Simulation summary

At the DFT-r2SCAN level, NbRu₂ (Fd3̄m) shows an atomic volume of 15 A^3/atom. At the r2SCAN+SOC level, La₂Ru₄ZnSi₃ (P4̄m2) shows a heat of formation of -0.7 eV per atom. At the PET-MAD-S 1.6+D3(BJ) (machine-learned potential) level, ZrSn3S7Se (P3m1) (+1.12% shear strain between [11-20] and [1-100]) (remark: without LO-TO splitting) shows a highest optical phonon frequency at Γ of 363 cm-1. At the DFT-r2SCAN level, Hf₅Cd (P4/mmm) (remark: without LO-TO splitting) shows a highest optical phonon frequency at Γ of 143 cm-1. At the DFT-HSE06 level, WSi₃C₄ (Amm2) (-4.5% equibiaxial strain in (001)) shows a calculated band gap of 0.0 eV. According to DFT-r2SCAN, Li₄Cl₃Br (Pm3̄m) (+1.2% equibiaxial strain in (001)) (remark: without LO-TO splitting) has a highest optical phonon frequency at Γ of 310 cm-1. According to DFT-r2SCAN, AgCuTlInSe4 (I-4) has an a-axis length of 6.029 Å, a lattice constant c of 11.80 Å, a mass per unit volume of 6.243 g/cm^3 and a mean distance to the closest neighbouring atom of 2.501 Å. According to DFT-r2SCAN, Rb₅AuI₄ (I4/mmm) (remark: without LO-TO splitting) has a highest optical phonon frequency at Γ of 91 cm-1. At the DFT-HSE06 level, Ir4Bi4Se3S (R3) shows a calculated minimum vertical band gap of 1.654 eV. At the DFT (LDA) level, W₃Si₄ (I4/mmm) (applied [110]–[001] shear of +2.25%) shows a calculated band gap of 0.0 eV. At the BLYP level, ZrScSb (P4/nmm) shows a N(E) within ~0.4 eV of EF of 0.924 states/eV per atom. At the WC level, NbMn4Cd (F-43m) shows a total magnetic moment per atom of 1.3 μ_B/atom. At the DFT-PBEsol level, Sr₂Ag₂PSb (Amm2) shows a N(E) within ~0.4 eV of EF of 0.169 states/eV per atom. According to DFT-HSE06, Y6P3TeS2 (C2/m) has a N(E) within ~0.4 eV of EF of 0.287 states/eV per atom. At the DFT-PBEsol level, SrAl₂O₄ (strontium aluminate) (Pnma) (constrained to the CaAl₂O₄ lattice) shows an ε(0) of 10. According to r2SCAN+rVV10, Mo₃S₅Te (P3m1) has a mass per unit volume of 5.580 g/cm^3, a mean distance to the closest neighbouring atom of 2.454 Å, an a-axis length of 3.259 Å, a lattice constant c of 18.63 Å and a mean radius of the first coordination shell around the molybdenum site of 2.417 Å. At the DFT (LDA) level, MgCu₅ (Cmmm) (constrained to the MgNi₅ lattice) shows a N(E) within ~0.2 eV of EF of 0.286 states/eV per atom. According to DFT-PBEsol, WP₂ (tungsten diphosphide) (Cmc2₁) (+1% equibiaxial strain in (001)) has a N(E) within ~0.2 eV of EF of 0.191 states/eV per atom, a strain energy of 3.754 meV atom⁻¹ and an average in-plane stress (σxx + σyy)/2 (tensile > 0) of 4.063 GPa. At the DFT-PBEsol level, InPdAu6 (I4/mmm) shows a lowest zone-centre optic mode frequency (negative when imaginary) of 49.44 cm-1. According to DFT-r2SCAN, NaCuHgSnS₄ (I4̄) has a calculated minimum vertical band gap of 0.440 eV. At the DFT-HSE06 level, Ir3Si2 (C2/m) shows a N(E) within ~0.4 eV of EF of 0.167 states/eV per atom. At the SevenNet-0 (machine-learned potential) level, KNaCa2I2Br4 (Amm2) shows an atomic volume of 35 A^3/atom. At the LDA (VWN) level, CdHgS₂ (P3m1) (+1.2% equibiaxial strain in (0001)) (remark: doubtful: the gap is so narrow that the bands may be crossed or inverted) shows a calculated band gap of 0.0 eV. Experimentally, Ta2C (P-3m1) has a volume of 13.77 Å³/atom (293 K, diffraction). According to DFT-PBEsol, alpha-tantalum hemicarbide has an atomic volume of 14 A^3/atom. According to DFT-PBEsol, WRh₂ (Cmcm) has a heat of formation of -0.3 eV per atom. According to CHGNet 0.3.0 (machine-learned potential), stannite-type copper manganese tin selenide (remark: without LO-TO splitting) has a highest optical phonon frequency at Γ of 192 cm-1. According to DFT-r2SCAN, PbGeSi₃ (R3m) (remark: without LO-TO splitting) has a highest optical phonon frequency at Γ of 466 cm-1. According to DD-PBE0, CaCdHgF₆ (Imm2) has a calculated minimum vertical band gap of 6.762 eV. At the DFT (LDA) level, CdHg2ZnTe4 (P3m1) shows a lowest zone-centre optic mode frequency (negative when imaginary) of 18.88 cm-1. According to DFT-PBEsol, Mg₂AuAg (P4/mmm) has a N(E) within ~0.2 eV of EF of 0.279 states/eV per atom, an average Fermi velocity of 11.86 10⁵ m/s, an isotropic shear modulus μ (Hill approximation) of 32.51 GPa, a Young's modulus (Voigt–Reuss–Hill average) of 86.32 GPa, an elastic stiffness constant C11 of 142.7 GPa and an elastic stiffness constant C12 of 33.23 GPa. According to SCAN, InGaSb₂Se₂Te₄ (Pm) has a N(E) within ~0.2 eV of EF of 0.152 states/eV per atom. According to DFT-PBEsol, K₂Li₂ThS₄ (C2/m) (remark: doubtful) has a directional harmonic mean hole mass ⟨1/mh*⟩⁻¹ of 4.100 m_0.